At the r2SCAN+D4 level, α-PbO2-type zinc fluoride shows a cell volume per atom of 11.2 Å^3/atom. Experimentally, ZnF2 (P42/mnm) has a volume of 11.56 Å³/atom (293 K, diffraction).
According to r2SCAN meta-GGA, P4TlY3 [#221] has a cell volume per atom of 23.2 Å^3/atom.
According to GGA-PBEsol, CN3Ti8 [#21] (at p = 4 GPa) has an average DOS within approximately ±0.4 eV of the Fermi level of 0.498 states/eV per atom.
At the GGA-PBE level, cuprous aluminum tetrachloride (CuAlCl4) [#65] shows a formation enthalpy of -1.12 eV/atom.
At the MACE-MPA-0 (machine-learned potential) level, PdPtTe2 [#164] shows an elastic stiffness coefficient c44 of 13.16 GPa, a Poisson's ratio ν_H in the Hill approximation of 0.420, an isotropic aggregate V_P of 3.569 km/s, a transverse elastic wave velocity in the polycrystal of 1.327 km/s and a Debye temperature from elastic constants of 158.7 K.
At the GGA-PBE level, GaIr4LiO8 [#216] shows a cell volume per atom of 11.7 Å^3/atom.
According to WC, CaHgI3 [#161] (remark: doubtful: it includes the strain energy of another functional's geometry) has a formation enthalpy of -1.11 eV/atom.
According to HSE06@PBE, lithium disilicate (Li2Si2O5) [#37] (+3% equibiaxial strain in (001)) has a calculated energy band gap of 6.93 eV.